r²SCAN predicts that Co2YSiAs [I4mm, tetragonal] (remark: without LO-TO splitting) has a highest-frequency Γ mode without LO–TO splitting of 392 1/cm.
PBEsol gives Ag6Mg4SrBa [P6/mmm, hexagonal] (+3% biaxial strain in the (10-10) plane) (remark: without LO-TO splitting) a highest-frequency Γ mode without LO–TO splitting of 241 1/cm.
PET-OMat-S (machine-learned potential) predicts that CuAg4NCl2 [Immm, orthorhombic] (remark: without LO-TO splitting) has a highest-frequency Γ mode without LO–TO splitting of 743 1/cm.
PET-OMat-S (machine-learned potential) predicts that Ru6WNbSi4 [I4/mmm, tetragonal] (remark: without LO-TO splitting) has a highest-frequency Γ mode without LO–TO splitting of 396 1/cm.
r²SCAN predicts that InAlSb2 [P3m1] (-1.5% biaxial strain in the (0001) plane) (remark: without LO-TO splitting) has a highest-frequency Γ mode without LO–TO splitting of 313 1/cm.
PET-OMat-S (machine-learned potential) predicts that W2TaHfSi2 [Fmm2, orthorhombic] (remark: without LO-TO splitting) has a highest-frequency Γ mode without LO–TO splitting of 443 1/cm.
PBEsol gives ordered Mg0.5Hg0.5O [R-3m, rhombohedral] (remark: without LO-TO splitting) a highest-frequency Γ mode without LO–TO splitting of 669 1/cm.
MACE-MPA-0+D3(BJ) (machine-learned potential) predicts that MgCd3O4 [P-43m] (remark: without LO-TO splitting) has a highest-frequency Γ mode without LO–TO splitting of 496 1/cm.
HSEsol gives Cu2LiKBr4 [I222, orthorhombic] (remark: without LO-TO splitting) a highest-frequency Γ mode without LO–TO splitting of 312 1/cm.
PBEsol predicts that ordered HgSe0.75S0.25 [Amm2, orthorhombic] (at 4 GPa) (remark: without LO-TO splitting) has a highest-frequency Γ mode without LO–TO splitting of 282 1/cm.
HSE06 predicts that TiZnBi [I4/mmm] (remark: without LO-TO splitting) has a highest-frequency Γ mode without LO–TO splitting of 273 1/cm.
PBEsol predicts that BiRhSe [P213, cubic] (on the lattice of RhSbSe) (remark: without LO-TO splitting) has a highest-frequency Γ mode without LO–TO splitting of 253 1/cm.
PET-OMAD-S (machine-learned potential) gives GaAlP2 [R-3m] (+3% biaxial strain in the (0001) plane) (remark: without LO-TO splitting) a highest-frequency Γ mode without LO–TO splitting of 439 1/cm.
r²SCAN predicts that CsClF6 [R-3m, rhombohedral] (+2% uniaxial strain along [11-20]) (remark: without LO-TO splitting) has a highest-frequency Γ mode without LO–TO splitting of 597 1/cm.
PBEsol predicts that L12 Ni3Pt (-1% biaxial strain in the (110) plane) (remark: without LO-TO splitting) has a highest-frequency Γ mode without LO–TO splitting of 277 1/cm.
rVV10 predicts that SiTe2 [Ibam] (-0.75% biaxial strain in the (001) plane) (remark: without LO-TO splitting) has a highest-frequency Γ mode without LO–TO splitting of 379 1/cm.
r²SCAN gives zinc-blende ZnSe [F-43m] (+1.5% uniaxial strain along [110]) (remark: without LO-TO splitting) a highest-frequency Γ mode without LO–TO splitting of 204 1/cm. Experiment gives unstrained ZnSe (zincblende, F-43m) a highest zone-centre phonon of 207 cm⁻¹ (Raman scattering).
r²SCAN predicts that Mg3Te2S [Cc, monoclinic] (+0.75% biaxial strain in the (001) plane) (remark: without LO-TO splitting) has a highest-frequency Γ mode without LO–TO splitting of 312 1/cm.
rVV10 predicts that TeSe3O8 [Ama2] (-1% uniaxial strain along [010]) (remark: without LO-TO splitting) has a highest-frequency Γ mode without LO–TO splitting of 834 1/cm.
LDA gives AsSCl [P63mc] (remark: without LO-TO splitting) a highest-frequency Γ mode without LO–TO splitting of 355 1/cm.
SevenNet-l3i5 (machine-learned potential) gives GaTaZr [P4/nmm, tetragonal] (remark: without LO-TO splitting) a highest-frequency Γ mode without LO–TO splitting of 219 1/cm.
PBEsol+D3 predicts that CsH2I [Pmmn, orthorhombic] (remark: without LO-TO splitting) has a highest-frequency Γ mode without LO–TO splitting of 4083 1/cm.
r²SCAN gives AuGeTaO5 [C2/c, monoclinic] (remark: without LO-TO splitting) a highest-frequency Γ mode without LO–TO splitting of 928 1/cm.
r²SCAN gives HfAl2ZnN4 [I-42m, tetragonal] (remark: without LO-TO splitting) a highest-frequency Γ mode without LO–TO splitting of 752 1/cm.
HSE06 gives Au4Ti [I4/m, tetragonal] (+2.4% biaxial strain in the (110) plane) (remark: without LO-TO splitting) a highest-frequency Γ mode without LO–TO splitting of 201 1/cm.
r²SCAN predicts that GaAgGeSe4 [I-4, tetragonal] (on the lattice of AgGaSiSe4) (remark: without LO-TO splitting) has a highest-frequency Γ mode without LO–TO splitting of 280 1/cm.
PBEsol predicts that BaCaAg2P2 [P-3m1] (remark: without LO-TO splitting) has a highest-frequency Γ mode without LO–TO splitting of 251 1/cm.
HSE06 predicts that SnCr2CoO6 [R3, rhombohedral] (remark: without LO-TO splitting) has a highest-frequency Γ mode without LO–TO splitting of 679 1/cm.
HSE06 gives Zr2Rh6B [Fm-3m] (remark: without LO-TO splitting) a highest-frequency Γ mode without LO–TO splitting of 617 1/cm.
HSE06 predicts that AlPd2La [R-3m, rhombohedral] (remark: without LO-TO splitting) has a highest-frequency Γ mode without LO–TO splitting of 278 1/cm.
PBEsol gives Al3SnGd [I4mm, tetragonal] (on the lattice of GdGaAl3) (remark: without LO-TO splitting) a highest-frequency Γ mode without LO–TO splitting of 422 1/cm.
rVV10 gives HfSTe [P-6m2] (remark: without LO-TO splitting) a highest-frequency Γ mode without LO–TO splitting of 352 1/cm.